CeRhGe3 (I4mm): theory against experiment

Band gap. Calculations give 0.00 eV with DFT-r2SCAN. Experiment gives 0 eV (a metal, no gap).